compound & symmetry & system & experiment & theory & remark & result \\
\hline
KCaCO3F & P-6m2 & -2% biaxial strain in the (0001) plane & unstrained KCaCO3F (P-6m2): volume 14.34 Å³/atom (295 K, diffraction) & PET-MAD-S 1.6 (machine-learned potential) & - & cell volume per atom 13.8 A^3/atom \\
MoRh & R-3m, No. 166 & biaxially strained by -1% in the (0001) plane & - & PBE & - & cell volume per atom 14.7 A^3/atom \\
Hf$_3$W$_3$Ga$_2$ & R32, No. 155 & - & - & PBE & - & cell parameter a 7.425 Å; c 8.974 Å; D$_{calc}$ 14.26 g/cm3; mean NN distance 2.676 Å; minimum first-shell coordination distance d$_{min}$ of Ga 2.852 Å; longest Ga bond length in the first coordination shell 3.021 Å \\
Be$_3$CdO$_4$ & Pm, No. 6 & biaxially strained by -1.5% in the (001) plane & - & PBEsol & - & longest Cd bond length in the first coordination shell 2.207 Å; lattice strain perpendicular to the (001) planes 1.287 % \\
Pb3ZrTi2O9 & Pm & - & - & PBEsol & doubtful & reciprocal of the direction-averaged inverse hole effective mass 0.511 m0 \\
Fe$_2$Pt$_3$Ni$_3$ & Pmm2, No. 25 & biaxially strained by +2.4% in the (001) plane & - & PBE & - & mean density of states in a window of roughly ±0.2 eV centred on E$_F$ 0.820 states/eV per atom; spin polarisation near the Fermi level -55.62 %; max. atomic spin moment m$_s$ 3.068 μ_B; strain energy per atom 14.62 meV atom⁻¹; mean biaxial stress (tension positive) 7.642 GPa \\
Mg$_4$P$_2$Se & P4/mmm, No. 123 & - & - & LDA & - & mean density of states in a window of roughly ±0.2 eV centred on E$_F$ 0.426 states/eV per atom \\
PbZn$_2$N$_2$ & P-3m1, No. 164 & - & - & PBEsol & - & elastic tensor component C$_{44}$ 43.23 GPa; Poisson's ratio ν$_H$ in the Hill approximation 0.318; longitudinal sound velocity v$_l$ (polycrystalline) 4.663 km s⁻¹; isotropic aggregate V$_S$ 2.410 km s⁻¹; Debye characteristic temperature from elastic data 333.8 K \\
KCo$_2$Hg$_9$ & P6/mmm, No. 191 & +2% axial strain in the [1-100] direction & - & PBE & - & calculated band-gap energy 0.00 eV \\
Zr2Ni2ZnGe & Amm2 & - & - & MACE-MPA-0 (machine-learned potential) & - & cell volume per atom 15.3 A^3/atom \\
Si$_3$C$_5$ & P-43m, No. 215 & - & - & PBEsol & - & reciprocal of the direction-averaged inverse hole effective mass 0.474 m0 \\
In$_4$AsSb$_3$ & P-4m2, No. 115 & - & - & PET-OMAD-S (machine-learned potential) & - & minimum optical phonon frequency ω$_{min}$ at the Γ point (imaginary modes negative) 38.02 cm^-1 \\